First-principles data

PBEsol gives cubic copper [Fm-3m] an elastic modulus C44 of 92.13 GPa. In the lab, it shows a C44 of 75.7 GPa (single crystal, 298 K). PBE+U predicts that monoclinic Sn3CoCsO8 [Cm] has a largest atomic spin magnetic moment of 3.100 μ_B. PET-OMat-S+D3(BJ) (machine-learned potential) predicts that sphalerite zinc telluride (-1% (111) biaxial strain) has a V/N of 27.8 A^3/atom. In the lab, unstrained ZnTe (F-43m) shows a volume of 28.22 Å³/atom (diffraction). LDA predicts that trigonal ordered Sn0.25Ge0.75 [P-3m1] (-0.8% (0001) biaxial strain) has a strain energy per atom of 1.536 meV per atom and a mean in-plane normal stress in the tension-positive convention of -1.274 GPa. GLLB-SC predicts that monoclinic AsB3O6 [C2] (+3% [001] uniaxial strain, lateral dimensions fixed) has a reciprocal of the direction-averaged inverse hole effective mass of 3.880 m0. PBE+D3(BJ) gives monoclinic ordered WS0.5Se1.5 [P2/m] a lattice parameter a of 5.621 Å, a cell parameter along the b axis of 3.249 Å, a lattice constant c of 12.66 Å, a theoretical density of 9.148 g/cm3, a mean NN distance of 2.470 Å and an angle between the a and c axes of the conventional cell of 90.51 °. revTPSS predicts that SnSiO4 [P2] (remark: doubtful: it includes the strain energy of another functional's geometry) has a formation enthalpy of -2.05 eV atom⁻¹. PBE gives CdHgTe2 [P3m1] (at 1 GPa) a lowest optical phonon frequency at Γ (imaginary shown as negative) of 23.05 cm-1. PET-OMat-S (machine-learned potential) predicts that Li3Co2NiO6 [C2/m] (+1.6% biaxial strain in the (001) plane) has a V/N of 8.5 A^3/atom. PBE predicts that tetragonal ordered Si0.5Sn0.5 [I-4m2] has a V/N of 22.0 A^3/atom. PBE predicts that monoclinic Ni3PdGe2Si2 [Pm] has an electronic density of states near the Fermi level (within about 0.2 eV) of 0.295 states/eV per atom. PBEsol gives trigonal cadmium(II) sulfide [P3121] a relative energy vs. the sphalerite-type polymorph of 87.95 meV per atom. PBEsol gives tetragonal Zn3Mn [P4/mmm] (+1.6% (001) biaxial strain) a V/N of 13.2 A^3/atom. In experiments on unstrained Zn3Mn (Pm-3m), the volume is 14.38 Å³/atom (diffraction). r2SCAN predicts that cubic InAu2Lu [Fm-3m] (+3% (001) biaxial strain) has a theoretical density of 13.81 g/cm3, a mean NN distance of 2.992 Å, a shortest Au nearest-neighbour distance of 2.992 Å, a longest Au bond length in the first coordination shell of 2.992 Å and a strain along the (001) plane normal of -4.421 %. SevenNet-0 (machine-learned potential) predicts that B1 scandium monoarsenide has a V/N of 20.7 A^3/atom. Experiment gives it a volume of 20.39 Å³/atom (diffraction). LDA predicts that HfZrO4 [P-4m2] (+2.4% biaxial strain in the (001) plane) has a strain energy per atom of 22.89 meV per atom and a mean in-plane normal stress in the tension-positive convention of 13.74 GPa. PBE+U predicts that AlB2-type holmium diboride (+1% (0001) biaxial strain) (remark: doubtful) has an electronic density of states near the Fermi level (within about 0.2 eV) of 0.315 states/eV per atom and a near-E_F spin polarization of -1.56 %. r²SCAN+D4 predicts that tetragonal ordered GaP0.2Sb0.8 [P4/mmm] (at 6 GPa) (remark: doubtful) has an electronic density of states near the Fermi level (within about 0.2 eV) of 0.390 states/eV per atom. SevenNet-l3i5+D3(BJ) (machine-learned potential) gives tetragonal InMn2NaTe4 [I-42m] (+4.5% [110] uniaxial strain, lateral dimensions fixed) a strain energy per atom of 10.28 meV per atom and an axial stress under uniaxial loading (tensile positive) of 2.156 GPa. PBEsol predicts that high-temperature tetragonal NiLa2O4 has a V/N of 13.8 A^3/atom. In the lab, it shows a volume of 13.52 Å³/atom (diffraction). r²SCAN+SOC predicts that orthorhombic NbPb2C2Sn [Imm2] (at 3 GPa) has an electronic density of states near the Fermi level (within about 0.2 eV) of 0.630 states/eV per atom. EAM (force field) gives hexagonal Al5Ni2 [P63/mmc] (remark: doubtful: it relaxed to a cell whose proportions differ from the given one's by over 8%) a VRH shear modulus G of 24.49 GPa, a polycrystalline Young's modulus (Hill) of 67.11 GPa, an elastic modulus C11 of 117.0 GPa, an elastic modulus C12 of 68.62 GPa, an elastic modulus C13 of 72.18 GPa and an elastic modulus C33 of 115.5 GPa. PET-OMat-S (machine-learned potential) gives Sc4In3N7 [Cm] a bulk modulus B_0 of 180 GPa. LDA predicts that trigonal LN (-3% (0001) biaxial strain) has a strain energy per atom of 15.29 meV per atom and a mean in-plane normal stress in the tension-positive convention of -7.934 GPa. PET-OMat-S (machine-learned potential) gives orthorhombic ordered Ta0.5Nb0.5N [Pmma] (-1% uniaxial deformation along [010]) a strain energy per atom of 1.547 meV per atom and an axial stress under uniaxial loading (tensile positive) of -4.549 GPa. LDA predicts that orthorhombic VMo3S8 [Pmm2] (ε_biax = +1% in the (010) plane, all other strains zero) has an electronic density of states near the Fermi level (within about 0.4 eV) of 0.238 states/eV per atom. MACE-MPA-0 (machine-learned potential) predicts that trigonal Mg2Cd2S3Te [P3m1] has a V/N of 27.0 A^3/atom. PBE predicts that monoclinic Cu4SiCO6 [C2] has a V/N of 14.8 A^3/atom. rev-vdW-DF2 gives VPtSe2Te2 [P3m1] (on the lattice of TaPtSe2Te2) a magnetization M of 0.20 Bohr magnetons per atom. LDA predicts that a sheet of SnGeS4 has a valence band maximum below the vacuum level of 6.74 eV. SCAN predicts that monoclinic Ta2ScLuO8 [P2] (remark: doubtful: it includes the strain energy of another functional's geometry) has a formation enthalpy of -3.56 eV atom⁻¹. LDA predicts that Ge2SSe3 [P3m1] has a theoretical band gap of 0.00 eV.